Crystal  Symmetry  Case  Functional  Remark  Result  measured
rhombohedral ordered Sc<sub>0.8</sub>In<sub>0.2</sub>N  #166  +0.75% equibiaxial strain in (0001)  PET-OMAD-S (machine-learned potential)  -  volume 11.6 Å³/atom  -
trigonal Hg<sub>2</sub>PBr  #156  -  PET-OMAD-S (machine-learned potential)  -  lowest optical phonon at the zone centre (negative if imaginary) 39.80 cm⁻¹  -
hexagonal Ti<sub>3</sub>Co<sub>3</sub>GeSi<sub>2</sub>  #174  -  MACE-MPA-0 (machine-learned potential)  -  shear modulus (Hill average) 75.17 GPa; Young's modulus (Hill average) 198.8 GPa; elastic constant C11 264.7 GPa; elastic constant C12 121.7 GPa; elastic constant C13 165.9 GPa; elastic constant C33 243.9 GPa  -
rhombohedral ScAlO<sub>3</sub>  #155  +2.4% strain applied along the [0001] axis  LDA  -  computed band gap 4.25 eV  -
CdMnTe2  R3m  -  PBEsol  not the ground state  largest spin moment on one atom 4.263 μB; energy relative to the Pmn21 structure -0.18 meV/atom  -
1T-NiTe<sub>2</sub>  -  -1% equibiaxial strain in (0001)  PBE+D3(BJ)  -  volume 21.5 Å³/atom  unstrained NiTe2 (P-3m1): volume = 22.94 Å³/atom (diffraction)
RuCoNi2  F-43m  -  PBEsol  doubtful  density of states within about 0.2 eV of the Fermi level 1.577 states/eV per atom  -
hexagonal AuCuSn<sub>2</sub>  #187  -3% strain applied along the [1-100] axis  PBEsol  -  volume 20.2 Å³/atom  -
39R-SiC  -  +1.5% equibiaxial strain in (0001)  PET-OMAD-S (machine-learned potential)  -  energy relative to the unstrained cell 8.020 meV/atom; mean in-plane stress, positive in tension 8.045 GPa  -
tetragonal ordered In<sub>0.625</sub>Sc<sub>0.375</sub>N  #111  -  AM05  doubtful: it includes the strain energy of another functional's geometry  energy relative to the Cmm2 order 3.445 meV/atom  -
GeSe  -  atomically thin sheet, biaxial strain ε<sub>∥</sub> = +2%  LDA  -  ionization energy 4.74 eV  -
HfGe3Si2N8  Pm  -  LDA  doubtful  hole mass (harmonic mean over directions) 1.561 m_e  -
orthorhombic Ti<sub>2</sub>TaVSi<sub>4</sub>  #47  -  PBE  doubtful: it includes the strain energy of another functional's geometry  formation energy -0.40 eV/atom  -
tetragonal ordered LiCl<sub>0.8</sub>Br<sub>0.2</sub>  #139  -  PBEsol  -  static dielectric constant 14.0  -
cubic TiS<sub>2</sub>  -  +2.25% equibiaxial strain in (001)  PBE  -  computed band gap 0.00 eV  unstrained TiS2 (1T, P-3m1): band gap = 0.17 eV
orthorhombic InS  #58  applied [100]–[001] shear of +4.5%  SevenNet-0 (machine-learned potential)  doubtful: it relaxed to a cell whose proportions differ from the given one's by over 8%  lowest optical phonon at the zone centre (negative if imaginary) 27.09 cm⁻¹  -
Y4Pd4AlBi  P4/m  -  PET-OMAD-S (machine-learned potential)  -  volume 21.3 Å³/atom  -
W  Im-3m  -  WC  -  density of states within about 0.2 eV of the Fermi level 0.452 states/eV per atom; mean Fermi velocity 8.191 10⁵ m/s; shear modulus (Hill average) 154.0 GPa; Young's modulus (Hill average) 398.5 GPa; elastic constant C11 538.8 GPa; elastic constant C12 213.7 GPa  shear modulus = 160.6 GPa (bcc), Young's modulus = 415 GPa (polycrystal, annealed, 99.5 wt% W), C11 = 501 GPa (cubic, single crystal, 293 K), C12 = 199 GPa (single crystal, 298 K)
HfW2TiO8  Pm  -1% uniaxial strain along [010]  PBEsol  -  longest distance from W to its first shell of neighbours 2.074 Å; mean transverse strain 0.309 %  -
CdHgSeTe  R3m  -1% uniaxial strain along [0001]  PBEsol  -  computed band gap 0.00 eV  -
hexagonal Zr<sub>4</sub>AlN<sub>3</sub>  #194  -  PET-MAD-S 1.6 (machine-learned potential)  -  volume 14.3 Å³/atom  -
L11 PtCu  #166  (0001) in-plane biaxial strain of +1%, no out-of-plane cell relaxation  r2SCAN  -  mean distance to the nearest neighbour 2.653 Å; shortest distance from Cu to its first shell of neighbours 2.653 Å; longest distance from Cu to its first shell of neighbours 2.751 Å  -
orthorhombic Fe<sub>3</sub>NiB<sub>2</sub>  #42  -  PBEsol  -  volume 8.7 Å³/atom  -
tetragonal ScSr<sub>2</sub>VO<sub>6</sub>  #123  at 4 GPa  PBE  -  change in volume -2.599 %  -